Computed values

When orthorhombic NaMgF3 (sodium magnesium fluoride) [Pnma] ((001) plane strained biaxially by +1.5%) is calculated with PBEsol, the total (electronic + ionic) dielectric constant is 7.9.
We ran r²SCAN on monoclinic ordered Ge0.5Si0.5O2 [C2] (remark: doubtful) and found that its hole effective mass mh* harmonically averaged over directions is 4.227 mₑ.
We ran MACE-MPA-0 (machine-learned potential) on cubic KNbO3 (potassium niobate) [Pm-3m] and found that its mean atomic volume is 13.4 Å³ per atom. Experimentally, KNbO3 (P4mm) has a volume of 12.98 Å³/atom (diffraction).
We ran PBEsol on hexagonal Zn2CdO3 [P6_3mc] (uniaxially strained by +2.4% along [0001]) (remark: without LO-TO splitting) and found that its highest optical phonon frequency at Γ is 555 cm⁻¹.
When orthorhombic HfGeO4 (hafnium germanate) [Cmmm] is calculated with HSEsol, the theoretical energy gap is 3.10 eV.
We ran PET-OMat-S (machine-learned potential) on orthorhombic Ni4Pt2FeTi [Pmmm] and found that its softest optical mode frequency at q = 0 (negative if unstable) is 98.89 cm⁻¹.
When orthorhombic Ga3PAs2 [Imm2] (constrained to the In3PAs2 lattice) is calculated with PET-OMat-S (machine-learned potential), the softest optical mode frequency at q = 0 (negative if unstable) is 79.77 cm⁻¹.
We ran PBEsol on rhombohedral Cu3AgO2 [R-3m] (remark: without LO-TO splitting) and found that its highest optical phonon frequency at Γ is 626 cm⁻¹.
We ran PBEsol on TiVO4 [Pc] and found that its D(E) averaged from about 0.4 eV below to about 0.4 eV above EF is 0.381 states/eV per atom, its DOS spin polarization near EF is 82.43 % and its maximum atom-resolved spin moment is 0.922 μB.
We ran PET-OMat-S (machine-learned potential) on monoclinic ordered ZrSi0.75Ge0.25 [P2/m] (remark: without LO-TO splitting) and found that its highest optical phonon frequency at Γ is 355 cm⁻¹.
When rhombohedral Au3Fe3O8 [R32] ((0001) plane strained biaxially by -1%) is calculated with PBE, the cell length a is 7.747 Å, the c is 9.927 Å, the calculated density is 8.558 g/cm^3, the mean NN distance is 1.907 Å, the shortest bond length from Fe to its first coordination sphere is 1.827 Å and the longest center-to-vertex distance in the Fe coordination polyhedron is 1.926 Å.
When monoclinic InCu2ScO4 [P2/m] ((001) plane strained biaxially by -0.5%) is calculated with PBE, the mean atomic volume is 13.6 Å³ per atom.
We ran PET-OMat-S (machine-learned potential) on gallium-I (+2% strain along [010], no Poisson relaxation) (remark: without LO-TO splitting) and found that its highest optical phonon frequency at Γ is 214 cm⁻¹. In experiments on unstrained Ga (Cmce), the highest zone-centre phonon is 246 cm⁻¹ (Raman scattering).
We ran PBEsol on rhombohedral ordered Hg0.2Cd0.8S [R3m] and found that its effective mass of electrons is 0.07 mₑ.
When tetragonal TiWO4 [I-4m2] ((001) plane strained biaxially by +3%) is calculated with rSCAN, the theoretical energy gap is 0.00 eV.
We ran PBEsol on rhombohedral AlGaNSb [R3m] (under an applied pressure of 8 GPa) (remark: doubtful: the k-mesh, or the interpolation on it, may be too coarse) and found that its D(E) averaged from about 0.2 eV below to about 0.2 eV above EF is 0.253 states/eV per atom and its mean carrier speed at the Fermi energy is 8.607 10⁵ m/s.